DFT results

NiWO4 (Cmmm, No. 65), AFM, alternating (001) planes by rev-vdW-DF2 -> volumetric mass density 8.033 g/cm3, average nearest-neighbor distance 1.936 Å
Ba2Ru2N3F3 (Fmm2, No. 42) by AM05 (remark: doubtful: it includes the strain energy of another functional's geometry) -> E_f -1.30 eV per atom
Co7GeSi (P3m1, No. 156), at p = 6 GPa by DFT-PBE -> lattice constant a 3.934 Å, lattice constant c 7.272 Å, volumetric mass density 8.746 g/cm3, average nearest-neighbor distance 2.349 Å, shortest Co–neighbor distance in the first coordination shell 2.295 Å, distance from Co to its farthest first-shell neighbor 2.955 Å
Ta3WMo2 (Amm2, No. 38) by DFT-r2SCAN -> distance from W to its farthest first-shell neighbor 2.819 Å
HfWTi2Si4 (Pm, No. 6) by PET-MAD-S 1.6 (machine-learned potential) -> Hill shear modulus 95.72 GPa, isotropic Young's modulus in the Voigt–Reuss–Hill (VRH) scheme 240.3 GPa
rock-salt LaAs, (001) biaxial strain, ε∥ = -3.6%, ε⊥ = 0 by PBE+D3(BJ) -> strain energy 51.14 meV atom⁻¹, average in-plane stress (σxx + σyy)/2 (tensile > 0) -8.684 GPa
FeCo2NiB2 (Cm, No. 8) by LAK (remark: doubtful: it includes the strain energy of another functional's geometry) -> E_f -0.06 eV per atom
NbW2CN2 (Cm, No. 8) by DFT-PBEsol -> lattice constant a 7.566 Å, b-axis length 2.897 Å, lattice constant c 5.777 Å, volumetric mass density 13.43 g/cm3, average nearest-neighbor distance 2.168 Å, β angle of the conventional unit cell 102.2 deg
Ge2HfZrO6 (P4/mmm, No. 123) by MACE-MPA-0 (machine-learned potential) -> lowest zone-center optical phonon frequency (negative if imaginary) -253.1 cm⁻¹
Pb4SnSe5 (I4/mmm) by DFT-r2SCAN -> average volume per atom 29.1 A^3/atom
MgZn2O3 (P63mc), +1% biaxial strain in the (10-10) plane by DFT-PBE -> average volume per atom 12.4 A^3/atom
hexagonal diamond Si (P63/mmc), +0.5% biaxial strain in the (10-10) plane by LAK (remark: without LO-TO splitting) -> top zone-centre optical mode 519 cm⁻¹; vs experiment: unstrained Si (4-layer polytype, P63/mmc): highest zone-centre phonon = 516 cm⁻¹ (powder, Raman at room temperature)
Mg14ZnAl (Amm2, No. 38) by PET-OMat-S (machine-learned potential) -> average volume per atom 21.7 A^3/atom
CoNiSi4 (I41/amd, No. 141), +1.6% axial strain along [110] at fixed cross-section by DFT-PBE -> near-Fermi-level density of states (DOS, window half-width ≈ 0.4 eV) 0.209 states/eV per atom, strain energy 2.934 meV atom⁻¹, uniaxial stress σ (positive in tension) 4.487 GPa
RhCo2Ni (Pmm2), -2.4% uniaxial strain along [010] by DFT-PBE -> distance from Co to its farthest first-shell neighbor 2.673 Å, mean strain normal to the load axis 0.691 %
ZnSiN2 (R3m, No. 160), (0001) in-plane biaxial strain of +2.4% by PET-OMat-S+D3(BJ) (machine-learned potential) -> strain energy 13.62 meV atom⁻¹, average in-plane stress (σxx + σyy)/2 (tensile > 0) 8.424 GPa